Ga3P2As (Imm2, No. 44) (+2.4% [001] uniaxial strain, lateral dimensions fixed) was studied in r2SCAN, where its electron effective mass equals 0.09 m₀. zircon-type BTaO4 was studied in SevenNet-0 (machine-learned potential), where its ΔE_f equals -2.71 eV/atom. ordered Hf0.5Zr0.5N (P-6m2, No. 187) (+0.8% equibiaxial strain in (0001)) was studied in PBE, where its (0001) out-of-plane strain equals -0.342 %. Within PBE+D3(BJ), Re4S3Se2Te3 (P3m1) is found to have a cell volume per atom of 19.7 Å^3/atom. Ti2SiN (R-3m) (+1.5% biaxial strain in the (11-20) plane) was studied in PBE, where its DOS within ~0.2 eV of E_F equals 0.664 states/eV per atom, its mean carrier speed at the Fermi energy equals 3.953 10⁵ m/s, its energy relative to the unstrained structure equals 4.883 meV atom⁻¹ and its average in-plane stress (tensile positive) equals 4.170 GPa. AgCd2FeTe4 (Cm, No. 8) (biaxially strained by +3% in the (001) plane, cell otherwise fixed) was studied in PBE, where its magnetization M equals 0.53 μ_B/atom. Within PW91, CdMnTe2 (Cm, No. 8) (under uniaxial strain of +1.5% in the [010] direction) is found to have a magnetization M of 0.00 μ_B/atom. Within PBE, wurtzite BeTe (P63mc) (-1.5% biaxial strain in the (0001) plane) is found to have a cell volume per atom of 22.1 Å^3/atom. Within PET-OMat-S (machine-learned potential), KIn2CSb (P4mm, No. 99) is found to have a modulus of rigidity (Hill average) of 9.70 GPa, an isotropic Young's modulus in the Voigt–Reuss–Hill (VRH) scheme of 25.61 GPa, an elastic constant C11 of 45.73 GPa, an elastic constant C12 of 40.36 GPa, an elastic constant C13 of 11.44 GPa and an elastic constant C33 of 24.03 GPa. HfPtSi (F-43m) (+1% biaxial strain in the (110) plane) was studied in PBE, where its cell volume per atom equals 19.1 Å^3/atom. When unstrained HfPtSi (Pnma) is measured, the volume is 15.91 Å³/atom (diffraction). Within PBE, Sn2Ge2STe3 (Cm, No. 8) (+2% equibiaxial strain in (010)) is found to have a largest Sn–ligand distance in the first coordination shell of 3.432 Å and a (010) out-of-plane strain of -0.961 %. Within PBE, a 2D slab of TiTaS2Te2 (lattice fixed to that of HfTaS2Te2) is found to have a DOS within ~0.2 eV of E_F of 0.631 states/eV per atom. Sn5CdO6 (Pm, No. 6) was studied in PBE+D3(BJ), where its ΔE_f equals -1.27 eV/atom. anatase titanium dioxide (I4_1/amd, No. 141) (biaxially strained by +2.4% in the (001) plane, cell otherwise fixed) was studied in GW (G0W0@PBEsol), where its calculated minimum direct energy gap equals 3.743 eV. When unstrained TiO2 (anatase, I41/amd) is measured, the smallest direct gap is 3.5 eV. HfZrTi2N4 (Pmmm, No. 47) was studied in SevenNet-l3i5 (machine-learned potential), where its compression modulus equals 258 GPa. Within PBEsol, In2GaPSb2 (I-4m2, No. 119) (under uniaxial strain of +2% in the [001] direction) is found to have a calculated bandgap of 0.00 eV.